Computed values

[PET-OMat-S (machine-learned potential)] cinnabar-type HgTe (remark: without LO-TO splitting): ω_max(Γ) = 170 cm-1; vs measured: HgTe (zinc blende, F-43m): highest zone-centre phonon = 116 cm⁻¹ (film, 1.5 K, resonant Raman scattering)
[PBE] rock-salt LaSb in Fm-3m, No. 225, +1.5% equibiaxial strain in (001) (remark: without LO-TO splitting): ω_max(Γ) = 123 cm-1
[optB88-vdW] WMoSe4 in P-6m2 (remark: without LO-TO splitting): ω_max(Γ) = 337 cm-1
[MACE-MPA-0+D3(BJ) (machine-learned potential)] LiAgCl2 in P4/mmm, No. 123 (remark: without LO-TO splitting): ω_max(Γ) = 213 cm-1
[PBE] 4H-SiC, +2.4% equibiaxial strain in (0001) (remark: without LO-TO splitting): ω_max(Γ) = 874 cm-1; vs measured: unstrained SiC (3-layer polytype, F-43m): highest zone-centre phonon = 795 cm⁻¹ (Raman)
[PET-OMat-S (machine-learned potential)] LiAgPbN2 in P-4m2 (remark: without LO-TO splitting): ω_max(Γ) = 452 cm-1
[PET-OMat-S (machine-learned potential)] MnPdNi6 in P4/mmm, No. 123 (remark: without LO-TO splitting): ω_max(Γ) = 276 cm-1
[LDA] PbSnSSe in P4/mmm, No. 123, -1% uniaxial deformation along [110] (remark: without LO-TO splitting): ω_max(Γ) = 123 cm-1
[PBE] K2As2SnS6 in P-3, on the lattice of Tl2As2SnS6 (remark: without LO-TO splitting): ω_max(Γ) = 384 cm-1
[r²SCAN] cubic Cs3AlF6 (remark: without LO-TO splitting): ω_max(Γ) = 565 cm-1
[PBE] Cs2ZrF4Cl2 in P4/mmm, No. 123 (remark: without LO-TO splitting): ω_max(Γ) = 580 cm-1
[PET-OMAD-S (machine-learned potential)] ZrTiSi2 in Pmm2, No. 25 (remark: doubtful; without LO-TO splitting): ω_max(Γ) = 366 cm-1
[PET-OMAD-S (machine-learned potential)] LaScP in I4/mmm, No. 139 (remark: without LO-TO splitting): ω_max(Γ) = 325 cm-1
[LDA] Al4PAs3 in Amm2, No. 38 (remark: without LO-TO splitting): ω_max(Γ) = 408 cm-1
[PBEsol] rutile HfO2 in P4_2/mnm, No. 136, [110] axis strained by +3%, remaining dimensions unchanged (remark: without LO-TO splitting): ω_max(Γ) = 771 cm-1; vs measured: unstrained HfO2 (P21/c): highest zone-centre phonon = 773 cm⁻¹ (Raman scattering)
[PBEsol] Ga4PSb2As in Pm, No. 6 (remark: without LO-TO splitting): ω_max(Γ) = 340 cm-1
[PET-OMAD-S (machine-learned potential)] Zr3N in R-3c, No. 167 (remark: without LO-TO splitting): ω_max(Γ) = 517 cm-1
[PBEsol] C, freestanding sheet, strained +1.2% along both in-plane axes (remark: without LO-TO splitting): ω_max(Γ) = 1515 cm-1
[MACE-MPA-0 (machine-learned potential)] MgZn2HgSe4 in Pmm2 (remark: without LO-TO splitting): ω_max(Γ) = 280 cm-1
[PBEsol] Hf3Zr in Pmm2, +2.4% biaxial strain in the (010) plane, other dimensions held (remark: without LO-TO splitting): ω_max(Γ) = 152 cm-1
[PBEsol] In2GaAlO6 in P-6m2, No. 187 (remark: without LO-TO splitting): ω_max(Γ) = 730 cm-1
[PET-OMAD-S (machine-learned potential)] theta-Al2O3 in C2/m, +1% uniaxial strain along [010], other dimensions held (remark: without LO-TO splitting): ω_max(Γ) = 806 cm-1; vs measured: unstrained Al2O3 (corundum, R-3c): highest zone-centre phonon = 751 cm⁻¹ (ceramic, Raman backscattering)
[r²SCAN] NaSnP in P6_3mc, No. 186 (remark: without LO-TO splitting): ω_max(Γ) = 324 cm-1
[MACE-MPA-0 (machine-learned potential)] Sr3HfTi2O9 in P-3m1 (remark: without LO-TO splitting): ω_max(Γ) = 827 cm-1
[LDA] In3As2Sb in I-4m2 (remark: without LO-TO splitting): ω_max(Γ) = 211 cm-1
[PET-OMAD-S (machine-learned potential)] NiAs-type PtSb in P6_3/mmc, No. 194, +2% (11-20) biaxial strain, out-of-plane dimension fixed (remark: without LO-TO splitting): ω_max(Γ) = 156 cm-1
[MACE-MPA-0 (machine-learned potential)] InSe, freestanding sheet (remark: without LO-TO splitting): ω_max(Γ) = 213 cm-1
[PET-MAD-S 1.6 (machine-learned potential)] alpha-Pt2Si, +1.6% equibiaxial strain in (110) (remark: doubtful; without LO-TO splitting): ω_max(Γ) = 312 cm-1
[PBEsol] BaFCl in P4/nmm (remark: without LO-TO splitting): ω_max(Γ) = 283 cm-1
[PBE] Cd2AgAl in F-43m, No. 216 (remark: without LO-TO splitting): ω_max(Γ) = 137 cm-1
[PET-OMat-S (machine-learned potential)] antifluorite Mg2Sn in Fm-3m (remark: without LO-TO splitting): ω_max(Γ) = 205 cm-1; vs measured: highest zone-centre phonon = 221 cm⁻¹ (antifluorite, ceramic, 300 K, Raman spectroscopy)
[SevenNet-l3i5 (machine-learned potential)] SrB6 in Pm-3m (remark: without LO-TO splitting): ω_max(Γ) = 1156 cm-1